crystal; symmetry; method; shear modulus [GPa]; Young's modulus (Y) [GPa]; observed
SnSb2Te4; P2/m; r²SCAN+rVV10; 24; 60; -
CrTi₂VO₅N; No. 1; DFT (r2SCAN); 101; 264; -
Rb2TlCdGaSe4; P212121; DFT (r2SCAN); 9; 22; -
MnCo₃; No. 65; DFT (r2SCAN); 110; 275; -
CrNbO4; P2/c; r²SCAN+U; 86; 228; CrNbO4 (alloy, P42/mnm): shear modulus = 100 GPa, Young's modulus = 253 GPa
ErBiV2W2O12; P21; r²SCAN+U; 86; 220; -
HfCu₄Si₂; No. 136; DFT (r2SCAN); 71; 186; -
CdZnO2; Pna21; DFT (r2SCAN); 27; 75; -